DFT results

In₂Pd₂Y (P2₁/m) by r2SCAN → volume 21.3 Å³ per atom
Y6Fe2In (Immm) by r²SCAN+rVV10 → volume 26.1 Å³ per atom
CuEr₃SiS₇ (P6₃) by r²SCAN+rVV10 → volume 19.4 Å³ per atom
PrBi7Sn6O24 (P1) by r2SCAN → volume 14.3 Å³ per atom
As₂TeSe₂ (P2₁/c) by r2SCAN → volume 29.6 Å³ per atom
Pd₅CaAs₂ (Immm) by r2SCAN → volume 17.5 Å³ per atom
Zr8O2N3 (C2/m) by HSE06 → volume 14.6 Å³ per atom
SnSc₃O (Pm3̄m) by r²SCAN+rVV10 → volume 17.2 Å³ per atom
Ca2Ir2Ga (Immm) by r2SCAN → volume 20.4 Å³ per atom
Ag₄TiIr₃S₈O₃₂ (P1̄) by r²SCANh → volume 12.7 Å³ per atom
Ti₇HfBa₈O₂₄ (I4/mmm) by r2SCAN → volume 13.0 Å³ per atom
WNbB₂ (Amm2) by r2SCAN → volume 10.8 Å³ per atom
Au₃₁LiS₁₆ (R3̄m), NSP calculation by B3LYP → volume 26.3 Å³ per atom
LaMg11Hg (C2/m) by BEEF-vdW → volume 24.2 Å³ per atom
BaTe₂O₆ (Cmcm) by r2SCAN → volume 14.7 Å³ per atom
CuRbO₂ (Cmcm) by r²SCAN+U → volume 19.4 Å³ per atom [lab value: volume = 19.50 Å³/atom (diffraction)]
Sn5Te7 (C2/m) by PBEsol → volume 31.3 Å³ per atom
Tl2ZnTe2 (Ibam) by r²SCAN+rVV10 → volume 32.9 Å³ per atom
Ru₂SrO₆ (P3̄1m) by r2SCAN → volume 13.8 Å³ per atom
Ho₃GeSe₂ (Immm), NSP calculation by r²SCAN+rVV10 → volume 23.6 Å³ per atom
Ba₅Sb₃ (P6₃/mcm) by r2SCAN → volume 43.4 Å³ per atom
Tl3AgTe2 (P21/c) by r²SCAN+rVV10 → volume 30.6 Å³ per atom [lab value: volume = 30.15 Å³/atom (diffraction)]
TiBi₂O₅ (Cmc2₁) by r²SCAN0 → volume 15.5 Å³ per atom
SnGa₂MgAs₄ (I4̄2m) by r2SCAN → volume 25.1 Å³ per atom
Al₅U (Cmmm) by r2SCAN → volume 18.4 Å³ per atom
Fe₁₃Ge₂ (C2/m) by r2SCAN → volume 11.9 Å³ per atom
Sn₃Sr₄O₁₀ (Pbca) by r2SCAN → volume 13.9 Å³ per atom
Cu₂GeSe₂S (Imm2) by r²SCAN+rVV10 → volume 20.2 Å³ per atom
MnCa₅O₆ (C2/m) by r²SCANh → volume 13.2 Å³ per atom
MnWB₂ (Amm2) by r2SCAN → volume 9.6 Å³ per atom
CaSb2 (P21/m) by r²SCAN+rVV10 → volume 28.7 Å³ per atom
chalcopyrite ZnGeAs2 (I-42d) by r²SCAN+rVV10 → volume 22.3 Å³ per atom [lab value: volume = 22.40 Å³/atom (diffraction)]